{"compound": "UPtAl", "space_group": "P-62m", "measured": "ordered moment = 1.18 μB (for U, 2 K, polarised neutron diffraction in 9.6 T)", "method": "MS-B86bl", "mean density of states in a window of roughly ±0.4 eV centred on EF [states/eV per atom]": 1.676, "spin polarization near the Fermi level [%]": 66.42, "highest spin magnetic moment among all atomic sites [μ_B]": 1.913}
{"compound": "orthorhombic Ni₄Rh₂WNb", "space_group": "Cmmm", "method": "WC", "mean density of states in a window of roughly ±0.4 eV centred on EF [states/eV per atom]": 0.937}
{"compound": "Pt5SnSb", "space_group": "P4/mmm", "method": "HISS", "mean density of states in a window of roughly ±0.4 eV centred on EF [states/eV per atom]": 0.282}
{"compound": "tetragonal Ag₆Ba₂As₅", "space_group": "I4/mmm", "system": "neutral Ba vacancy, 26-atom cell", "method": "r²SCAN", "mean density of states in a window of roughly ±0.4 eV centred on EF [states/eV per atom]": 0.288}
{"compound": "tetragonal In₄AuNi", "space_group": "P4/mmm", "method": "HISS", "mean density of states in a window of roughly ±0.4 eV centred on EF [states/eV per atom]": 0.305}
{"compound": "γ-trititanium pentoxide", "system": "substitutional Si on the O site (site 1 of 3), 1 in 20", "method": "GFN1-xTB (tight binding)", "mean density of states in a window of roughly ±0.4 eV centred on EF [states/eV per atom]": 1.584}
{"compound": "cubic Laves phase Cr₂Ti", "system": "substitutional As on the Cr site, 1 in 16", "method": "r²SCAN+rVV10", "remark": "doubtful: the average over energy may be far from the value at the Fermi level itself, and can even change the other way", "mean density of states in a window of roughly ±0.4 eV centred on EF [states/eV per atom]": 0.703}
{"compound": "tetragonal InAu₁₂Pd₃", "space_group": "P4/mmm", "method": "MS1", "mean density of states in a window of roughly ±0.4 eV centred on EF [states/eV per atom]": 0.330}